| compound | space group | system | functional | remark | result | measured |
|---|---|---|---|---|---|---|
| In2SeS2 | Cm | - | HSE06 hybrid DFT | - | calculated VBM–CBM gap 0.92 eV | - |
| Zn4B6O13 | I-43m | - | r2SCAN meta-GGA | - | hole self-trapping energy 0.63 eV; self-trapped hole level depth 1.69 eV | - |
| La4LuON4 | C2/m | (11-1) surface | r2SCAN+rVV10 | - | vacuum work function 2.14 eV | - |
| As2CsGaLiNa | No. 57 | - | r2SCAN meta-GGA | - | shear elastic modulus 15 GPa; Young's modulus E 37 GPa | - |
| Co6Pt2Si | No. 63 | - | r2SCAN meta-GGA | - | magnetic moment 1.26 μB per atom | - |
| FO2V | No. 15 | - | r2SCAN+U+rVV10 | - | crystal density 3.32 g/cm^3; signed distance to the hull of all other phases (positive above) 14 meV atom⁻¹ | - |
| Ta3SiB4 | P-6m2 | - | r2SCAN meta-GGA | - | crystal density 11.78 g/cm^3; signed distance to the hull of all other phases (positive above) 62 meV atom⁻¹; energy of cohesion 7.33 eV/atom; Fermi-level density of states 0.21 per eV per atom | - |
| CLu3Ru | No. 123 | - | r2SCAN meta-GGA | - | ΔHf -0.42 eV/atom | - |
| C3Y4 | No. 220 | - | r2SCAN+rVV10 | - | crystal density 5.39 g/cm^3; signed distance to the hull of all other phases (positive above) 39 meV atom⁻¹; energy of cohesion 6.20 eV/atom | - |
| BaSi4O9 | P-6c2 | (11-22) surface | r2SCAN meta-GGA | - | IP 6.69 eV | - |
| BaO2Sr | No. 166 | - | r2SCAN meta-GGA | - | ΔHf -2.85 eV/atom | - |
| F6IrSr | No. 148 | - | r2SCAN+rVV10 | - | crystal density 5.43 g/cm^3; signed distance to the hull of all other phases (positive above) 58 meV atom⁻¹; energy of cohesion 4.52 eV/atom | - |
| Li4ZnGe2TeSe6 | Cc | - | r2SCAN+rVV10 | - | volume per atom 24.0 A^3/atom | - |
| Be4ThN4 | Cmmm | - | r2SCAN meta-GGA | - | magnetic moment 0.00 μB per atom | - |
| MgIr2P2 | I4/mmm | - | r2SCAN meta-GGA | - | volume per atom 14.9 A^3/atom | - |
| Ge2NiPr | No. 63 | - | r2SCAN meta-GGA | 4f moments left out | magnetic moment 0.00 μB per atom | saturation moment per atom 0.6375 μB (along b, 5 K, SQUID magnetometry at 5 T along the easy b axis) |
| O12Ti5Zr | No. 8 | - | HSE06 hybrid DFT | - | calculated VBM–CBM gap 3.75 eV | - |
| As3GeKSi2 | No. 12 | - | r2SCAN+rVV10 | - | calculated VBM–CBM gap 1.29 eV | - |
| Al12O17 | No. 186 | - | r2SCAN meta-GGA | - | magnetic moment 0.00 μB per atom | - |
| CuKLu2S4 | No. 63 | (001) slab | r2SCAN meta-GGA | - | surface energy γ 0.57 J/m2 | - |
| PdTi4Zn | No. 123 | - | r2SCAN+rVV10 | - | bulk modulus 138 GPa | - |
| Na2Nb3O6 | No. 193 | - | SCAN | - | volume per atom 11.8 A^3/atom | - |
| Be16Mg7N15 | No. 162 | - | r2SCAN meta-GGA | - | bulk modulus 190 GPa | - |
| La2Si3 | No. 63 | - | r2SCAN meta-GGA | - | bulk modulus 79 GPa | - |